DFT results

Bi2Se2Te (Cm)
functional: HSE06+D3(BJ)
mean atomic volume: 28.8 Å3/atom
expt.: Bi2Se2Te (R-3m): volume 29.43 Å³/atom (diffraction)